DFT results

crystal  space group  system  theory  remark  result  measured
YKF4  #166  -  GW (G0W0 from PBE)  -  theoretical band gap E_g 10.40 eV  -
1T-SnS2  -  (0001) plane strained biaxially by -0.5%  MACE-MPA-0+D3(BJ) (machine-learned potential)  without LO-TO splitting  highest-frequency Γ mode without LO–TO splitting 323 cm-1  unstrained SnS2 (P-3m1): highest zone-centre phonon 339 cm⁻¹ (single crystal, room-temperature far-infrared reflectivity)
In2Te5  #87  -  PET-OMat-S+D3(BJ) (machine-learned potential)  -  lowest q = 0 optical phonon frequency ν_opt (minus sign if imaginary) 37.72 cm-1  -
Co4Ni4CN  #123  -  MACE-MPA-0 (machine-learned potential)  -  lowest q = 0 optical phonon frequency ν_opt (minus sign if imaginary) 63.54 cm-1  -
Ti2LiO4 spinel  -  -  PET-OMat-S (machine-learned potential)  -  average volume per atom 10.8 A^3/atom  volume 10.55 Å³/atom (diffraction)
Nb3WO8  C2/m  -1.5% uniaxial strain along [010]  SevenNet-0 (machine-learned potential)  doubtful: it relaxed to a cell whose proportions differ from the given one's by over 8%  ΔE vs. the undeformed cell 1.032 meV/atom; stress along the uniaxial loading direction (positive for tension) -1.732 GPa  -
3C-GeC  -  (110) plane strained biaxially by -1.5%  LDA  -  average volume per atom 11.4 A^3/atom  -
Al5Rh4Co  #83  at 10 GPa  GGA-PBE  -  electronic density of states near the Fermi level (within about 0.2 eV) 0.274 states/eV per atom  -
SnGePb3  #8  -  r²SCAN  -  ⟨d_NN⟩ (Pb site, 4-fold coordination) 2.896 Å  -
NaCl-type LaSb  -  -  GGA-PBEsol  -  average volume per atom 33.6 A^3/atom  volume 34.17 Å³/atom (diffraction)
PtNbS4  -  ultrathin sheet  vdW-DF-C09  doubtful: the average over energy may be far from the value at the Fermi level itself, and can even change the other way  electronic density of states near the Fermi level (within about 0.2 eV) 0.590 states/eV per atom  -
FeLiS2  #164  -  LDA  -  electronic density of states near the Fermi level (within about 0.2 eV) 0.869 states/eV per atom; Fermi velocity averaged over the Fermi surface 1.403 10⁵ m/s; spin polarization around the Fermi energy -82.52 %; largest single-site spin moment (m_max) 0.847 Bohr magnetons  -
GeSi5N8  #82  (001) plane strained biaxially by +1%  GGA-PBEsol  -  theoretical band gap E_g 3.50 eV  -
GeSSe  -  ultrathin sheet, uniaxially strained in-plane by +1.2%, normal to a shortest lattice vector  LDA  without LO-TO splitting  highest-frequency Γ mode without LO–TO splitting 366 cm-1  -
NbScAs2Cl2  #187  -  PBE+D3(BJ)  -  theoretical band gap E_g 0.00 eV  -
Ca2Nb2O7  Cmc21  -  HSE06@PBE  -  theoretical minimum vertical band gap 5.097 eV  -
Be3Ni  #221  -  GGA-PBE  -  electronic density of states near the Fermi level (within about 0.2 eV) 0.317 states/eV per atom; Fermi velocity averaged over the Fermi surface 8.252 10⁵ m/s  -
InN  F-43m  -4.5% biaxial strain in the (001) plane  GFN1-xTB (tight binding)  without LO-TO splitting  highest-frequency Γ mode without LO–TO splitting 445 cm-1  InN (F-43m): highest zone-centre phonon 457 cm⁻¹ (film, Raman scattering)
TiTa3Si8  #21  uniaxially strained by -2.4% along [010]  GGA-PBEsol  -  electronic density of states near the Fermi level (within about 0.4 eV) 0.307 states/eV per atom; ΔE vs. the undeformed cell 8.480 meV/atom; stress along the uniaxial loading direction (positive for tension) -8.377 GPa  -
Ta2Nb2WC5  R-3m  -  GGA-PBEsol  -  lattice parameter a 3.129 Å; c lattice constant 38.26 Å; density ρ 12.15 g/cm³; ⟨d_NN⟩ 2.202 Å  -
3R-AlCuO2  -  -  HSE03+SOC  -  theoretical minimum vertical band gap 3.784 eV  -
Li16Sb2N8O  #148  -  PBE+D3  -  effective mass of electrons 0.44 m0  -
Sn5SiGe6  #157  (0001) plane strained biaxially by -1%  GGA-PBE  -  theoretical band gap E_g 0.00 eV  -
B2 CuPd  Pm-3m  +1% biaxial strain in the (001) plane  revPBE  -  average volume per atom 14.0 A^3/atom  unstrained CuPd (Pm-3m): volume 13.34 Å³/atom (diffraction)